Calculated properties

Ag1 Ge1 Mg2 Pd1 Sb1 (R3m, #160); r2SCAN+rVV10; V/N: 20 Å³ per atom
Al4 Ge1 Te1 (P4/nmm, #129); r2SCAN+rVV10; V/N: 20 Å³ per atom
Au1 Mg1 Zn2 (F-43m, #216); r²SCAN; V/N: 16 Å³ per atom
tricalcium tungstate (Pc, #7); r2SCAN+U; V/N: 13 Å³ per atom [measured: Ca3WO6 (P21/c): volume 12.91 Å³/atom (diffraction)]
As1 Cs1 K1 (P4/mbm, #127); r2SCAN+rVV10; V/N: 43 Å³ per atom
ordered Zr0.25Ti0.75O2 (P2/c, #13); HSE; V/N: 10 Å³ per atom
O6 Sn1 Ta2 (P-31m, #162); r²SCAN; V/N: 14 Å³ per atom [measured: O6 Sn1 Ta2 (Cc): volume 12.85 Å³/atom (diffraction)]
B2 F2 O7 P2 (P-1, #2); r²SCAN; V/N: 11 Å³ per atom
Ra2TiSnO6 (Fm-3m); HSE; V/N: 14 Å³ per atom
Be1 P2 Zr1 (I-42d, #122); r²SCAN; V/N: 21 Å³ per atom
K3 Ni5 O10 (Cm, #8); r2SCAN+U; V/N: 12 Å³ per atom
SrTa2Si4O14 (Pc); HSEsol; V/N: 14 Å³ per atom
Bi2 O7 Ti1 Zr1 (P41, #76); r2SCANh; V/N: 14 Å³ per atom
B1 Cu1 O2 (I-4m2, #119); r2SCAN+U; V/N: 9 Å³ per atom
Au1 Rb1 Te2 Zn1 (Pbcm, #57); HSE; V/N: 35 Å³ per atom
LiBaN (P213); r2SCAN+rVV10; V/N: 17 Å³ per atom
Nb6V3O11 (P-3m1); r2SCAN+U; V/N: 12 Å³ per atom
AuVO3 (Pm-3m); r²SCAN; V/N: 11 Å³ per atom
yttrium orthoborate (P212121, #19); HSE06+D3; V/N: 11 Å³ per atom [measured: YBO3 (Cmcm): volume 10.89 Å³/atom (diffraction)]
Cu2 Mg1 S2 Se2 Si1 (C2, #5); r²SCAN; V/N: 20 Å³ per atom
B1 O6 Sb3 (P-1, #2); HSE; V/N: 21 Å³ per atom
Ba1 K1 Nb1 O6 Sn1 (F-43m, #216); r²SCAN; V/N: 13 Å³ per atom
silicon chloride trifluoride (R3m, #160); r2SCAN+rVV10; V/N: 18 Å³ per atom
Ba1 Co1 O8 S2 (R-3, #148); r2SCAN+U; V/N: 13 Å³ per atom
Al3Si10P3 (Pmm2); r2SCAN+rVV10; V/N: 20 Å³ per atom
NaTa2CN2 (P-3m1); r²SCAN; V/N: 12 Å³ per atom
Ge1 Mg1 Se3 (Pm, #6); r²SCAN; V/N: 26 Å³ per atom
Ag1 Sc2 Te4 Tl1 (Cmcm, #63); r²SCAN; V/N: 30 Å³ per atom
Os4 Re1 Zr5 (P4/m, #83); r²SCAN; V/N: 18 Å³ per atom
Cr3 O12 Rh2 (Pbcn, #60); r2SCAN+U; V/N: 14 Å³ per atom
dititanium carbide (P42/mnm, #136); r²SCAN; V/N: 13 Å³ per atom
Al1 Si1 Te1 (R-3m, #166); optB86b-vdW; V/N: 27 Å³ per atom